Calculated properties

formula	space group	system	functional	calculated E_g (direct) [eV]	expt.
α-Si3N4	-	shear strain of +5.4% between the [0001] and [1-100] directions	PBE0@PBE	6.711	unstrained Si3N4 (P31c): optical gap 5.6 eV (powder, diffuse reflectance edge)
In2GaAlO6	No. 187	(0001) in-plane biaxial strain of -2.25%	PBEsol	2.358	-
ZnSn3O4	No. 99	-	vdW-DF-cx	1.648	-
KLaTi2O6	No. 123	-	SCAN	2.523	-
BeTe	F-43m	-	PBEsol	3.588	smallest direct gap 4.1 eV (298 K)
Ge13Si3	No. 8	-1% [010] uniaxial strain	GLLB-SC	0.334	-
Ge3Sn3N8	P-6	-1.2% biaxial strain in the (0001) plane	HSE06@PBE	1.872	-
rock-salt RbI	No. 225	-	PBE	3.938	band gap 6.1 eV (rocksalt)
Mo4Se3Te5	Pm	-3% biaxial strain in the (001) plane	PBE+D2	0.708	-
ZrSn3S8	No. 166	-	HSE06@PBE	1.600	-
HfSi4C5	P3m1	-	PBE0	2.426	-
B2Al3P4As	No. 160	-	B3LYP	1.979	-
HfSiN2O	No. 4	-	r2SCAN0	5.917	-
Zn4SSeTe2	No. 156	-	HSE06@PBE	1.125	-
rutile MgF2	-	-	PBE	7.054	band gap 12.0 eV
ScGaB2N4	No. 38	+1% [010] uniaxial strain	HSE03	2.922	-
MoO3	-	2D sheet	HSE06@PBE	4.434	-
HfGeSi4N8	No. 160	(10-10) in-plane biaxial strain of -1%	GFN1-xTB (tight binding)	1.844	-
perite PbBiO2Cl	-	shear strain of +6.75% between the [010] and [001] directions	HSE06	3.103	PbBiO2Cl (Cmcm): optical gap 2.45 eV (at an unstated temperature, by diffuse reflectance, on a powder)
SnO2	C2/c	-	PBE+D3(BJ)	0.404	SnO2 (P42/mnm): band gap 3.5 eV (n-type electrode)
Pb4S3Se	R-3m	-	WC	0.173	-
cubic BaSi2	No. 213	-	rSCAN	0.166	BaSi2 (Pnma): smallest direct gap 1.39 eV (film, 500 nm, 295 K, direct absorption edge from photocurrent spectrum)
Pb2ZrTiO6	No. 87	(001) in-plane biaxial strain of +1.5%	PBEsol	2.214	-
TiO2-II	Pbcn	+3% biaxial strain in the (010) plane	PW91	2.228	unstrained TiO2 (anatase, I41/amd): smallest direct gap 3.5 eV